Computed values

formula & symmetry & case & functional & remark & calculated E_gap [eV] & experiment \\
\hline
TaNbCo6 & P4/mmm, No. 123 & uniaxial strain ∥ [001]: +2.4% & PBEsol & - & 0.00 & - \\
ZrSn3C4 & P-43m, No. 215 & uniaxial strain ∥ [001]: +1% & LDA & - & 1.53 & - \\
TiIr3O8 & C2/m, No. 12 & uniaxial strain ∥ [010]: +1.2% & PBEsol+U & - & 0.00 & - \\
Cs4Ge3S3 & Fmm2 & - & optB88-vdW & - & 0.00 & - \\
Rh3O4 & Fd-3m & - & HSEsol & - & 1.86 & - \\
In2GaAlS6 & P-6m2, No. 187 & - & PBE0@PBE & - & 1.98 & - \\
YNbCoAu & Amm2, No. 38 & at 6 gigapascals & LDA (VWN) & - & 0.00 & - \\
PbGe2C & P3m1 & -1% biaxial strain in the (0001) plane & rev-vdW-DF2 & - & 0.00 & - \\
rock-salt germanium(II) sulfide & - & at 2 gigapascals & PBE+SOC & doubtful: so small a gap may close between the k-points & 0.06 & GeS (Pnma) at ambient pressure: band gap 1.77 eV (298 K) \\
lithium tellurite & Cc, No. 9 & biaxially strained by +0.5% in the (100) plane & mBJ & - & 3.65 & - \\
WMoCo6 & P4/mmm & - & RPBE & - & 0.00 & - \\
MgCdZn2Te4 & Cm, No. 8 & biaxially strained by -0.75% in the (001) plane & LDA & - & 1.25 & - \\
WMoO6 & Amm2, No. 38 & - & LDA & - & 0.89 & - \\
pyrochlore AgTaO3 & Fd-3m & +1.2% biaxial strain in the (110) plane & HSE06 & - & 2.44 & - \\
bismuth tellurium chloride & P6_3mc, No. 186 & biaxially strained by +1.5% in the (0001) plane & PBEsol+D3(BJ) & - & 1.01 & BiTeCl (P63mc): band gap 0.77 eV (an absorption edge that doping may raise slightly, at 5 K, by infrared transmission, on thin flakes) \\
ceric oxide & I4_1/amd, No. 141 & - & HSE06 & - & 3.48 & CeO2 (fluorite, Fm-3m): band gap 3.2 eV (single crystal, UV-visible absorption) \\
cubic perovskite lead hafnium oxide & - & Pm-3m starting model & HSE06 & - & 3.50 & PbHfO3 (perovskite, Pbam): band gap 3.4 eV (optical measurement) \\
InScN2 & P3m1, No. 156 & at the lattice parameters of InAlN2 & PBE0 & - & 3.68 & - \\
NbCo2Ni & P4/mmm, No. 123 & - & PBE & - & 0.00 & - \\
Ba2OI2 & Cmmm, No. 65 & uniaxial strain ∥ [010]: +2% & AM05 & - & 2.55 & - \\
MoCrS4 & P-6m2, No. 187 & biaxially strained by +2.4% in the (0001) plane & r2SCAN+rVV10 & - & 0.00 & - \\
GeSi2O6 & C222 & +0.5% uniaxial strain along [010] & HSEsol & - & 6.13 & - \\
MnZnTe2 & Cm, No. 8 & +1.5% equibiaxial strain in (010), other strain components zero & PBE & - & 0.95 & unstrained MnZnTe2 (alloy, F-43m): optical gap 2.0 eV (UV-vis-NIR absorption edge) \\
ZrHfO4 & P-4m2, No. 115 & - & SCAN & - & 4.82 & - \\
Mg2Ge2N3Cl3 & R3, No. 146 & - & AM05 & - & 1.91 & - \\
Li6MgF8 & Fm-3m & -1% biaxial strain in the (110) plane & HSE06@PBE & - & 10.81 & - \\
FeCoB2 & Pmn21 & +2.4% shear strain between [001] and [100] & PBE & - & 0.00 & - \\
HfTi3O8 & P2/m, No. 10 & -1.5% equibiaxial strain in (001), other strain components zero & PBE & - & 1.97 & - \\
Ge2Si & I-4m2 & +2% biaxial strain in the (001) plane, other dimensions held & PBEsol & - & 0.29 & - \\
AgInCr2O8 & I-4, No. 82 & biaxially strained by -0.8% in the (001) plane & PBE & doubtful & 0.31 & - \\
MoSSe & - & 2D sheet, +2% equibiaxial in-plane strain & PBE+SOC & - & 1.14 & - \\
W2MoSe9 & Cmmm, No. 65 & - & HSE06 & - & 0.00 & - \\